Simulation summary

When BiCuSeO [P4/nmm] (+1.6% [100] uniaxial strain) is calculated with PET-MAD-S 1.6 (machine-learned potential), the strain energy per atom is 1.210 meV/atom and the stress along the uniaxial loading direction (positive for tension) is 1.411 GPa.
We ran LDA on SnSi2O6 [C2] (under 16 GPa) and found that its CBM effective mass is 0.43 m₀.
We ran GGA-PBE on Al3GaO6 [R32] (R32 ordered phase, 46% dissimilar pairs) and found that its ΔH_f is -2.7 eV per atom.
We ran PBEsol+D3(BJ) on InAl2PAs2 [Imm2] (remark: doubtful: it includes the strain energy of another functional's geometry) and found that its ΔH_f is -0.3 eV per atom.
When ScIn3N4 [P3m1] is calculated with SevenNet-l3i5+D3(BJ) (machine-learned potential), the average volume per atom is 15 Å^3/atom.
We ran GGA-PBEsol on Ti3SiO8 [C2/m] (ε_biax = +2% in the (001) plane, all other strains zero) and found that its calculated bandgap energy is 1.4 eV.
When HfNbO4 [P21/c] is calculated with GGA-PBEsol, the ΔH_f is -3.1 eV per atom.
We ran LDA on Sn3Si5 [R3m] and found that its DOS near E_F (about ±0.2 eV) is 0.045 states/eV per atom.
We ran r²SCAN on TiTaN2 [R-3m] and found that its average volume per atom is 10 Å^3/atom.
When stannous fluoride [P41212] (+1.6% [100] uniaxial strain) is calculated with GGA-PBE (remark: doubtful), the c-axis lattice parameter is 8.574 angstrom, the nearest-neighbor distance averaged over all atoms is 2.119 angstrom and the minimum first-shell coordination distance d_min of Sn is 2.119 angstrom.
We ran LDA on GeTaNbO6 [P42nm] (remark: doubtful) and found that its CBM effective mass is 0.95 m₀.
When Sr2TiRuO6 [P4/mbm] is calculated with r²SCAN, the magnetic moment per atom is 0.2 μB per atom.
Experiment gives unstrained SiO2 (P3221) a volume of 12.54 Å³/atom (diffraction). We ran WC on silica [Ima2] ((001)-plane biaxial strain: -1%) and found that its average volume per atom is 17 Å^3/atom.
When WAl12 [Im-3] is calculated with revTPSS, the average volume per atom is 16 Å^3/atom.
We ran GGA-PBEsol on LiZnB2 [P-6m2] (remark: doubtful: it includes the strain energy of another functional's geometry) and found that its ΔH_f is 0.1 eV per atom.
We ran GGA-PBEsol on La2LuScO6 [Pm] and found that its CBM effective mass is 0.64 m₀.